DFT results

Within PBE, Hf$_3$ZrCN$_3$ in R3m ([0001] axis strained uniaxially by -1%) is found to have a volume per atom of 12 A^3/atom.
Within r2SCAN, HfTi$_2$SiO$_8$ in Pm ([010] axis strained uniaxially by -1.5%) is found to have a volume per atom of 10 A^3/atom.
HfPt$_3$Si$_4$ in Pm ([100] axis strained uniaxially by +2.4%) was studied in PET-MAD-S 1.6 (machine-learned potential), where its volume per atom equals 16 A^3/atom.
Within rSCAN, Ba$_3$Zr$_2$HfO$_9$ in P-3m1 is found to have a volume per atom of 15 A^3/atom.
Mg5Cd2O7 in R-3m was studied in PBEsol, where its volume per atom equals 10 A^3/atom.
Within SevenNet-l3i5 (machine-learned potential), TiSiO4 in P2/c (at 8 GPa) is found to have a volume per atom of 10 A^3/atom.
Within PET-MAD-S 1.6 (machine-learned potential), ordered Ge$_{0.5}$Si$_{0.5}$C in P6$_3$mc is found to have a volume per atom of 11 A^3/atom.
ordered Ga$_{2.5}$Al$_{2.5}$C$_3$As in P3m1 ((0001) in-plane biaxial strain of -0.5%) was studied in PET-OMat-S (machine-learned potential), where its volume per atom equals 14 A^3/atom.
Within LDA, double perovskite strontium magnesium tungstate in I4/m ([001] axis strained uniaxially by +1%) is found to have a volume per atom of 12 A^3/atom.
TiTaO$_4$ in P-42$_1$m was studied in AM05, where its volume per atom equals 11 A^3/atom.
bcc calcium was studied in PBE+D3, where its volume per atom equals 44 A^3/atom. Experimentally, Ca (Fm-3m) has a volume of 43.93 Å³/atom (298 K, diffraction).
Co$_4$Al$_3$Si in R3 was studied in PBE, where its volume per atom equals 12 A^3/atom.